First-principles data

When Fe3CoPtNi (P4mm, tetragonal) (+1% biaxial strain in the (001) plane) is calculated with DFT (r2SCAN), the net magnetic moment μ is 2.0 μ_B/atom.
As measured, unstrained FePd3 (Pm-3m) has a saturation moment per atom of 1.147 μB (experimental moment per unit cell). We ran DFT-PBE on L12 FePd3 (+1.6% biaxial strain in the (110) plane) and found that its net magnetic moment μ is 1.1 μ_B/atom.
We ran WC on a 2D sheet of Sb2SeTe2 (+1.5% uniaxial strain along a shortest lattice vector, other dimensions held) and found that its conduction-band effective mass is 0.10 m₀.
When NaAuBr2 (R-3m, rhombohedral) (at 2 GPa) is calculated with DFT (r2SCAN) (remark: doubtful), the orientationally averaged effective hole mass (harmonic average) is 1.005 m₀.
We ran DFT (LDA) on Pt4Au3Ag2Sn3 (P-3m1, trigonal) (remark: doubtful: it includes the strain energy of another functional's geometry) and found that its heat of formation is -0.2 eV per atom.
We ran PBE+U on ordered Cd0.5Zn0.5Te (P-4m2, tetragonal) and found that its calculated minimum vertical band gap is 0.848 eV.
We ran DFT-PBE on Sr2PH (P4/mmm, tetragonal) and found that its heat of formation is -0.8 eV per atom.
When BaPbZr2O6 (Cmmm, orthorhombic) is calculated with DFT (LDA), the orientationally averaged effective hole mass (harmonic average) is 0.536 m₀ and the ΔE (vs. Amm2 phase) is 8.91 meV/atom.
We ran DFT-PBEsol on LiSn2As2 (R-3m) and found that its DOS near E_F (about ±0.2 eV) is 0.302 states/eV per atom.
When ordered In1.5Ga0.5O3 (R3, rhombohedral) is calculated with SCAN (remark: doubtful), the orientationally averaged effective hole mass (harmonic average) is 1.742 m₀.
We ran DFT-PBEsol on KNaFeF4 (I4mm, tetragonal) (at 12 GPa) and found that its volume change is -15.66 %.
As measured, SnO2 (P42/mnm) has a volume of 11.91 Å³/atom (diffraction). We ran DFT (r2SCAN) on tetragonal rutile SnO2 and found that its mean atomic volume is 12 Å³/atom.
As measured, TaFe2 (P63/mmc) has a formation enthalpy of -57.8 kJ/mol. We ran SevenNet-0 (machine-learned potential) on TaFe2 (Fd-3m, cubic) and found that its heat of formation is -0.3 eV per atom.
We ran DFT-PBEsol on Ta4Co7Ge6 (Im-3m, cubic) and found that its DOS near E_F (about ±0.4 eV) is 0.790 states/eV per atom, its spin polarization around the Fermi energy is 18.73 % and its largest atomic spin magnetic moment is 0.588 μB.
We ran DFT (LDA) on In2GaYN4 (Pm, monoclinic) (at 6 GPa) and found that its conduction-band effective mass is 0.13 m₀.
When Pb2BiVO6 (P4/mmm, tetragonal) (at 3 GPa) is calculated with rev-vdW-DF2 (remark: not the ground state), the spin polarization around the Fermi energy is 63.81 % and the largest atomic spin magnetic moment is 0.954 μB.